Simulation summary

K$_{8}$Li$_{8}$Pb$_{7}$AlF$_{48}$ (space group P312, No. 149) by r2SCAN meta-GGA => density ρ 3.96 g cm⁻³, decomposition energy ΔE$_{d}$ (compound minus competing phases) 31 meV/atom, atomization energy per atom 3.84 eV/atom
CaPd$_{4}$Sb$_{2}$ (space group P4$_{2}$/mnm, No. 136), (310) slab by r2SCAN meta-GGA => surface energy per unit area 0.98 J m-2
YAlSiO$_{5}$ (space group Pbam, No. 55) by r²SCAN+U ΔSCF, scaled to measurement => estimated lowest 4f→5d absorption energy of Ce³⁺ 3.29 eV
Co$_{3}$Ni (space group P6$_{3}$/mmc, No. 194) by r2SCAN meta-GGA => modulus of elasticity in shear 115 GPa, Young's modulus 294 GPa
langasite-type La$_{3}$Ga$_{5}$SnO$_{14}$ by DFT (PBEsol) => atomic volume 13.2 A^3/atom [expt.: volume = 13.19 Å³/atom (diffraction)]
BaPd$_{2}$As$_{2}$ (space group I4/mmm, No. 139), (118) slab by r2SCAN meta-GGA => workfunction 3.46 eV
Heusler Ni$_{2}$ZrIn, (110) slab by RPBE (remark: on (110), next to In, Ni and Zr) => E$_{ads}$(dissociated N$_{2}$, adjacent fragments, RPBE) -0.31 eV
Ti$_{3}$NbN$_{4}$ (space group Pm$\bar{3}$m, No. 221) by r2SCAN meta-GGA => atomic volume 9.8 A^3/atom
Ca4Al2Si2O11 (space group C2), neutral O vacancy by PBE0 => change in total supercell magnetisation on introducing a vacancy 0.00 Bohr magnetons
Cu$_{3}$PO$_{4}$ (space group P$\bar{3}$m1, No. 164) by r2SCAN meta-GGA => ΔH$_{f}$ -1.26 eV/atom
FeTi$_{16}$Sn$_{3}$O$_{40}$ (space group P1, No. 1) by HSE06 hybrid DFT => calculated bandgap energy 1.82 eV
Hf$_{3}$N (space group R$\bar{3}$c, No. 167), sodium dissolved at low concentration by r2SCAN meta-GGA => Na solution enthalpy 2.92 eV, enthalpy of solution of Na at saturation 2.92 eV, Na solute misfit volume ΔV 1.4 Å^3
La$_{5}$Au$_{2}$ (space group C2/c, No. 15), (11$\bar{3}$) slab by r2SCAN meta-GGA (remark: perhaps lowered by a distortion) => surface energy per unit area 0.85 J m-2
Sr$_{2}$La$_{2}$O$_{5}$ (space group Cmce, No. 64) by PBEsol, at the ground state's structure => estimated energy separation from the Ce³⁺ 5d state to the conduction band minimum 0.29 eV
YTi4N5 (space group R-3m) by r2SCAN meta-GGA => ΔH$_{f}$ -1.87 eV/atom
FeSi-type ReSi, (210) slab by r2SCAN meta-GGA => workfunction 4.88 eV